GGA-PBE predicts that MgCoO2 (Ama2) has a heat of formation of -1.63 eV/atom.

As measured, RbF (Fm-3m) has a highest zone-centre phonon of 156 cm⁻¹ (far-infrared reflection). GGA-PBE predicts that B1 RbF (remark: without LO-TO splitting) has a maximum zone-center phonon frequency (no LO-TO splitting) of 134 cm^-1.

PET-OMat-S (machine-learned potential) gives WCrO4 (P-421m) (remark: doubtful: it relaxed to a cell whose proportions differ from the given one's by over 8%) a B_0 of 206 GPa.

GFN1-xTB (tight binding) gives hexagonal close-packed Pd (+6.75% [1-100]/[0001] shear strain) a strain energy of 4.385 meV per atom and a σ_shear of 1.304 GPa.

GGA-PBEsol gives an atomically thin sheet of S1 Se1 Sn1 (+3% equibiaxial in-plane strain) a calculated band-gap energy of 0.92 eV.

PET-OMAD-S (machine-learned potential) gives Ta2Nb3P5 (Amm2) a B_0 of 184 GPa.

HSE06@PBE predicts that ordered WS1.5Te0.5 (P3m1) has a calculated band-gap energy of 1.01 eV.

WC gives the Zr-Ag-Hg compound Zr3Ag3Hg2 (Pmm2) a DOS near E_F (about ±0.2 eV) of 0.621 states/eV per atom.

HSE06@PBE gives ordered MoSe0.5Te1.5 (P3m1) (under biaxial strain of -2.25% in the (0001) plane, other dimensions fixed) a calculated band-gap energy of 0.88 eV.

GGA-PBEsol gives the Mn-Fe compound MnFe3 (Pmm2) a longest Mn–X distance (X = first-shell neighbor) of 2.455 Å.

CHGNet 0.3.0 (machine-learned potential) predicts that HgBa2Ca2Cu3O8 (P4/mmm) (+0.75% biaxial strain in the (100) plane) has a strain energy of 0.661 meV per atom and a half-trace of the in-plane stress tensor (compression negative) of 0.853 GPa.

r2SCAN meta-GGA predicts that As1 B3 P2 (I-4m2) (-0.5% uniaxial deformation along [100]) has a calculated minimum direct energy gap of 1.256 eV.

In the lab, LaAlO3 (perovskite, R-3c) shows a formation enthalpy of -1801.6 kJ/mol (298 K). LAK gives cubic LaAlO3 (Pm-3m) (remark: doubtful: it includes the strain energy of another functional's geometry) a heat of formation of -3.66 eV/atom.

LDA (VWN) gives ordered Bi2Se0.75Te0.25 (P3m1) a DOS near E_F (about ±0.4 eV) of 0.501 states/eV per atom.

Measurements on unstrained AlAs (zincblende, F-43m) find a smallest direct gap of 3.0 eV. HSE06@PBE predicts that zinc-blende AlAs (F-43m) (+4.5% uniaxial strain along [001], other dimensions held) has a calculated minimum direct energy gap of 2.058 eV.

r2SCAN meta-GGA gives ReMoO6 (rhenium molybdenum oxide) (P2/m) a DOS near E_F (about ±0.4 eV) of 0.206 states/eV per atom.

r2SCAN+rVV10 gives MnBiTe3 (C2/m) a magnetic moment of 0.00 μ_B/atom.

DFT-LDA predicts that Cs2HgF4 (I4/mmm) (-1.5% biaxial strain in the (001) plane) (remark: without LO-TO splitting) has a maximum zone-center phonon frequency (no LO-TO splitting) of 415 cm^-1.

GGA-PBEsol predicts that Cd2Zn3S3Se2 (R3m) has a mean atomic volume of 22.6 Å³ per atom.

PET-OMat-S (machine-learned potential) gives Ru3Ni (P-6m2) (remark: without LO-TO splitting) a maximum zone-center phonon frequency (no LO-TO splitting) of 272 cm^-1.

GGA-PBEsol gives the Co-Al compound CoAl4 (I4/m) (-0.8% uniaxial deformation along [001]) an average lateral strain of 0.247 %.

GGA-PBEsol predicts that Al1 In1 P1 Sb1 (Pmm2) has a DOS near E_F (about ±0.2 eV) of 0.366 states/eV per atom and a Fermi-surface average of v_F of 9.432 10⁵ m/s.

GGA-PBE gives Pb2HfO4 (I4/mmm) (at 4 GPa) a calculated minimum direct energy gap of 1.913 eV.

r2SCAN meta-GGA predicts that an atomically thin sheet of Ge1 Sb4 Se8 Sn1 has a m_h* (harmonic average over directions) of 0.828 m_e.